First-principles data

In the lab, DyAlO3 (Pnma) shows a density of 7.702 g/cm³ (perovskite, from unit-cell volume).
Task: estimate the hybrid DFT (HSE06) result for DyAlO3 in Pnma.
Answer: calculated density 7.80 g/cc and formation energy ΔEcp relative to the most competing phases 0 meV atom⁻¹

Task: estimate the hybrid DFT (HSE06) result for Li2SrBeF6 in P1.
Answer: theoretical bandgap 9.1 eV

Task: estimate the hybrid DFT (HSE06) result for tetragonal K2NiPdF6 in P4/mmm.
Answer: ΔEf -2.4 eV/atom

Q: What does a learned potential, on a structure that the potential relaxed and DFT didn't give for Sr2YAs2 in P-3m1?
A: The V_MLIP (MLIP-relaxed geometry, not DFT-relaxed) is 34.16 Å3/atom, the E_f (MLIP energy and geometry, not DFT-relaxed) is -1.256 eV/atom and the MLIP energy above competing phases (MLIP-relaxed structure, no DFT relaxation) is 107 meV atom⁻¹.

Task: estimate the r2SCAN+D4 result for hexagonal LiBrO4·3H2O in P63mc.
Answer: calculated density 2.45 g/cc and formation energy ΔEcp relative to the most competing phases 94 meV atom⁻¹

As measured, CsNaS (P4/nmm) has a volume of 30.43 Å³/atom (diffraction).
Q: What does DFT (r2SCAN) give for CsNaS in P4/nmm?
A: The atomic volume is 31 Å3/atom.

Task: estimate the r2SCAN+rVV10 result for orthorhombic Ba2ZnBi2 in Ibam.
Answer: shear modulus G 18 GPa and Young's modulus 45 GPa

Task: estimate the DFT (r2SCAN) result for orthorhombic MnVO4 in Imma.
Answer: magnetic moment 0.0 μ_B/atom

Q: What does DFT (r2SCAN) give for RbCuHgF6 in F-43m?
A: The atomic volume is 16 Å3/atom.

Q: What does r2SCAN+rVV10 give for trigonal NaLu2AuO4 in P-3m1?
A: The atomic volume is 14 Å3/atom.

Q: What does r2SCAN+U give for BaCoTeO6 in C2/c?
A: The atomic volume is 14 Å3/atom.

Q: What does DFT (PBE) give for trigonal TiVS2 in P-3m1?
A: The magnetic moment is 0.0 μ_B/atom.

Task: estimate the DFT (r2SCAN) result for HfCuSi in Pnma.
Answer: magnetic moment 0.0 μ_B/atom

Q: What does r2SCAN+rVV10 give for Co2RhCl6 in Pnnm?
A: The ΔEf is -0.9 eV/atom.

Task: estimate the DFT (r2SCAN) result for monoclinic CmBO3 in P21/m.
Answer: theoretical bandgap 3.7 eV

As measured, Tl3PbBr5 (orthorhombic, P212121) has a density of 6.8 g/cm³.
Q: What does DFT (PBE) give for tetragonal trithallium lead pentabromide in I4/mcm?
A: The calculated density is 6.09 g/cc, the formation energy ΔEcp relative to the most competing phases is 77 meV atom⁻¹ and the cohesive energy per atom is 2.59 eV/atom.